CdAl4As4S (R3m), -0.5% biaxial strain in the (10-10) plane by GGA-PBEsol => static ε_r 11.3
PdRuGe2 (#123) by HSE => calculated band gap 0.00 eV
HfWCu (P4/nmm) by MS-PBEl => enthalpy of formation -0.12 eV/atom
GaInSTe2 (#9) by r2SCAN+D4 (remark: doubtful: it includes the strain energy of another functional's geometry) => enthalpy of formation -0.53 eV/atom
GaCu2Mg (#123) by GGA-PBEsol => C13 90.49 GPa, C33 107.9 GPa, C44 62.11 GPa, Poisson's ratio (Hill) 0.331, polycrystalline longitudinal elastic wave velocity v_l 4.730 km s⁻¹, polycrystalline transverse sound velocity 2.378 km s⁻¹
CMo2 (#164) by PBEsol+DMFT => largest long-lived d-shell local moment in the paramagnetic state 0.047 μB, largest instantaneous d-shell magnetic moment 1.749 μB, mass enhancement factor 1.105
AlGa2In3Sb6 (#156) by r²SCAN => enthalpy of formation -0.21 eV/atom
Al2Cs2P2S (#12), -2% biaxial strain in the (001) plane by HSE => lowest Γ-point phonon frequency excluding acoustic modes (imaginary reported as negative) 49.23 cm⁻¹
Ir3Ga (P4/mmm) by LDA => electronic DOS in a window of about ±0.2 eV centered on the Fermi energy 0.852 states/eV per atom, ⟨v_F⟩ 4.401 10⁵ m/s
Cd2BaO3 (#164), on the lattice of SrCd2O3 by HSE => calculated band gap 2.23 eV
beta-Cu2HgI4 (I-42m), -1.5% uniaxial strain along [001] by r²SCAN => lowest Γ-point phonon frequency excluding acoustic modes (imaginary reported as negative) 36.98 cm⁻¹
sulphur trioxide (SO3) (#62) by GGA-PBEsol (remark: doubtful) => lattice parameter along the a axis 4.950 Å, c-axis length 5.386 Å, average distance from the S site to its 6 nearest neighbors 1.857 Å
Al4AgSi (#166) by GGA-PBEsol => mean atomic volume 18.1 A^3/atom
Mn2YGeSi (#107) by GGA-PBEsol => mean atomic volume 15.6 A^3/atom
CdInGaSe2Te2 (C2), at 2 GPa by GGA-PBEsol => mean atomic volume 28.5 A^3/atom
NbHf2ScO8 (#82) by GGA-PBEsol => calculated direct band gap 3.463 eV
MgCdSi2As4 (I-4) by GGA-PBEsol => bulk elastic modulus 65 GPa
Al2In4PSb5 (#156) by r2SCAN+SOC => mean atomic volume 31.6 A^3/atom
HfAl2MgN4 (#10) by MS0 => mean atomic volume 9.6 A^3/atom
YRbSTe (#160) by r²SCAN => lowest Γ-point phonon frequency excluding acoustic modes (imaginary reported as negative) 69.60 cm⁻¹, average ε_∞ 5.288, zero-frequency electronic refractive index (directional average) 2.300, Δn (n_e − n_o) -0.338
ordered In1.5Al0.5NP (#8) by optB88-vdW => calculated band gap 0.00 eV
SnTiCaBaO6 (#216) by MS2 => enthalpy of formation -2.84 eV/atom
ordered Hf0.5Zr1.5Mo3Cr (#160) by MACE-MPA-0 (machine-learned potential) => bulk elastic modulus 170 GPa
NbAg4 (I4/m) by GGA-PBEsol (remark: without LO-TO splitting) => highest-frequency Γ mode without LO–TO splitting 186 cm⁻¹
Ba3PtN (Pm-3m) by HSE => calculated band gap 0.00 eV
MgSe2 (#58) by HISS+SOC (remark: without LO-TO splitting) => highest-frequency Γ mode without LO–TO splitting 302 cm⁻¹
Al7Sr2Mg (#115) by PET-OMat-S (machine-learned potential) => mean atomic volume 23.0 A^3/atom
MgRh5 (R32) by PET-OMat-S (machine-learned potential) => mean atomic volume 14.4 A^3/atom
InNi2Sb (#187) by GGA-PBEsol => enthalpy of formation -0.22 eV/atom
Ca2Mg4SSe5 (P-1) by HLE17 (remark: doubtful) => electron effective mass m* 0.23 m₀
V2AlC MAX phase (P63/mmc) by r²SCAN => lattice parameter along the a axis 2.886 Å, c-axis length 13.12 Å, ρ 4.945 g/cc, mean nearest-neighbour distance 2.188 Å, minimum distance from Al to its nearest neighbors 2.726 Å, maximum distance from Al to its first-shell neighbors 2.886 Å; vs expt.: a = 2.911, c = 13.101 Å (single crystal, single-crystal X-ray diffraction), density = 4.81 g/cm³ (polycrystal)
TlY2CsS4 (#187) by r²SCAN => mean atomic volume 27.6 A^3/atom